r2SCAN gives Nb4TaTe4 [I4/m] a calculated E_gap of 0.00 eV.

r2SCAN+rVV10 predicts that TlPd5CsTe2 [P-6m2] has a net magnetization of 0.00 μB/atom.

r2SCAN predicts that WGaCs3O6 [Cmc21] (remark: without LO-TO splitting) has an ω_max(Γ) of 940 cm-1.

r2SCAN predicts that DyRbO2 [R-3m] has an atomic volume of 17.1 Å³/atom. When DyRbO2 (R-3m) is measured, the volume is 16.96 Å³/atom (diffraction).

r2SCAN gives Zn5Ni3 [Cmmm] a ΔH_f of -0.20 eV/atom.

PBEsol gives Mg2Th3C [P4132] a ΔH_f of -0.03 eV/atom.

G₀W₀@r2SCAN (with r2SCAN's spin-orbit coupling added) predicts that NbTaK2O6 [R3m] has a minimum vertical band gap from one-shot GW with spin-orbit coupling of 3.67 eV and a calculated offset of the smallest direct gap above the band gap in G0W0 with SOC of 0.00 eV.

r2SCAN+rVV10 gives HgRbSeBr [C2221] a ΔH_f of -1.06 eV/atom.

r2SCAN with independent particles and r2SCAN's gap, at long wavelengths gives ZnGeAsP [I212121] a long-wavelength birefringence in the independent-particle approximation of 0.044 and an independent-particle refractive index in the long-wavelength limit of 3.49.

r2SCAN gives SrCaPd2H4 [Pmma] a ΔH_f of -0.57 eV/atom.

r2SCAN+rVV10 predicts that PbF2 (lead fluoride) [P-3m1] has a ρ_calc of 8.11 g/cm3, an energy relative to competing phases of 185 meV/atom and a crystal binding energy relative to isolated atoms of 4.03 eV/atom. In experiments on PbF2 (PbCl2 type, Pnma), the cohesive energy is 244.2 kcal/mol. In experiments on PbF2 (phase not stated), the density is 8.44 g/cm³ (298 K).

PBEsol gives NiSrP [P-6m2] an electron-phonon resistivity at 300 K of 18.3 μΩ cm.

rev-vdW-DF2 gives Bi2SrO6 [P-31m] a ΔH_f of -1.47 eV/atom.

r2SCAN gives Os7Mn2C [P-6m2] a maximum on-site magnetic moment of 2.18 μ_B, a μ_0M_s of 0.00 T, an absolute spin polarisation at the Fermi level of 0.0 % and an energy gain of the FM state over the most stable alternative spin configuration of -101 meV per magnetic atom.

r2SCAN with independent particles and HSE06's gap, at long wavelengths predicts that AgI3 [P-6m2] (gap: HSE06, wavelength: 589, thickness: 500) has an independent-particle refractive index in the long-wavelength limit of 2.07 and a long-wavelength birefringence in the independent-particle approximation of 0.636.

anisotropic Eliashberg theory in PBEsol predicts that LaY [Fd-3m] has a T_c (aniso. Eliashberg) of 6.4 K. Experiment gives LaY (phase not stated) a superconducting temperature of 1.7 K.